Crystal; Space group; Case; Theory; Result; measured
triclinic PdAg2Cl5; P-1; -; r2SCAN; energy of formation -0.63 eV per atom; -
CrThO4; I41/amd; -; r2SCAN+U+rVV10; "density 6.70 g/cm³; energy above competing phases 120 meV/atom"; -
cubic Ce3Si; Pm-3m; -; PBE; "density 7.73 g/cm³; energy above competing phases 20 meV/atom; cohesive energy 4.77 eV/atom; states at Fermi level 2.79 per eV per atom"; -
rhombohedral Ir3Rh3Sc2B; R3m; -; r2SCAN; volume 14.2 Å³ per atom; -
cubic ThHgCs2I6; Fm-3m; -; HSEsol; "calculated least direct gap 2.58 eV; density 4.41 g/cm³; energy above competing phases 115 meV/atom"; -
tetragonal FeMgGe; P4/nmm; -; r2SCAN; "largest atomic moment 2.69 μB; magnetisation 0.61 T; size of the spin polarisation at Fermi level 9 %; lead of parallel spins over the best other order 6 meV per magnetic atom"; -
orthorhombic ZrPbF6; Cmme; -; r2SCAN+rVV10; calculated band gap 5.65 eV; -
hexagonal GaCoFe; P63/mmc; -; PBE; "density 8.41 g/cm³; energy above competing phases 89 meV/atom; cohesive energy 4.31 eV/atom; states at Fermi level 0.67 per eV per atom"; -
triclinic Fe2CuLi6O10; P-1; -; r2SCAN+U; volume 11.4 Å³ per atom; -
monoclinic AuCu3I6; C2/m; -; HSE06; calculated band gap 0.46 eV; -
monoclinic Li3SbO4; P2/c; element: Li, temperature: 600, vacancies: 2; PET-MAD, by classical dynamics; "log10 of Li's tracer diffusion coefficient (or its upper limit) at 600 K with 2% of its sites empty, in dynamics under a universal potential -7.60 cm²/s; log10 of Li's ionic conductivity (or its upper limit) at 600 K with 2% of its sites empty, in dynamics under a universal potential -2.27 S/cm; activation energy of Li's diffusion with 2% of its sites empty, in dynamics under a universal potential 0.35 eV"; -
orthorhombic V3FeO9; Pnma; -; r2SCAN+U; net moment 0.00 μB per atom; -
triclinic Ca3Li4Si2N6; P-1; -; PBEsol; net moment 0.00 μB per atom; -
rhombohedral ScFeO3; R3m; -; r2SCAN+U+rVV10; "largest atomic moment 3.80 μB; magnetisation 0.00 T; lead of parallel spins over the best other order -214 meV per magnetic atom"; ScFeO3 (R3c): ordered moment 3.71 μB (for Fe, roughly, at 5 K)
cubic PdKRb; F-43m; -; r2SCAN+rVV10; net moment 0.00 μB per atom; -
orthorhombic HgRb2S2; Ibam; -; r2SCAN; energy of formation -0.96 eV per atom; -
GdTe3; Cmcm; -; r2SCAN; volume 31.3 Å³ per atom; -
D019 WIr3; P63/mmc; -; r2SCAN; "density 21.86 g/cm³; cohesive energy 7.70 eV/atom; states at Fermi level 0.50 per eV per atom"; -
tetragonal ZnCsAs; P4/nmm; -; r2SCAN+rVV10; energy of formation -0.55 eV per atom; -
monoclinic CsSi2BO6; Cc; -; HSE06; calculated band gap 5.81 eV; -
triclinic C8N4S8; P-1; -; r2SCAN+D4; "density 1.69 g/cm³; energy above competing phases 466 meV/atom"; -
AgCoCrS3; P3m1; -; r2SCAN; calculated least direct gap 0.79 eV; -
orthorhombic Be4CoSc; Cmmm; -; r2SCAN; energy of formation -0.21 eV per atom; -
monoclinic Ni5Sb; C2/m; -; r2SCAN; "density 9.69 g/cm³; energy above competing phases 52 meV/atom; cohesive energy 4.33 eV/atom; states at Fermi level 0.82 per eV per atom"; -
NbCo2Rh5; P4/mmm; -; r2SCAN; "density 11.06 g/cm³; cohesive energy 5.64 eV/atom; states at Fermi level 0.684 per eV per atom"; -
tetragonal AgRbCl4; I4/mcm; -; r2SCAN+rVV10; net moment 0.00 μB per atom; -
CdCN2; R-3m; -; HSEsol; net moment 0.00 μB per atom; -
monoclinic ZnTlKCl4; P21/m; -; r2SCAN+rVV10; volume 27.5 Å³ per atom; -
GeO2; Cmc21; -; r2SCAN; "density 2.79 g/cm³; energy above competing phases 89 meV/atom; cohesive energy 4.92 eV/atom"; "GeO2 (phase not stated): density 4.228 g/cm³ (given as specific gravity); GeO2 (rutile, P42/mnm): cohesive energy 340.9 kcal/mol"
TlCrVCl6; C2/m; -; r2SCAN+U; energy of formation -1.42 eV per atom; -
tetragonal Li6KAsSe2; P4/nmm; -; r2SCAN; energy of formation -1.15 eV per atom; -
BiBrCl2; P21/c; -; r2SCAN+D4; volume 28.1 Å³ per atom; -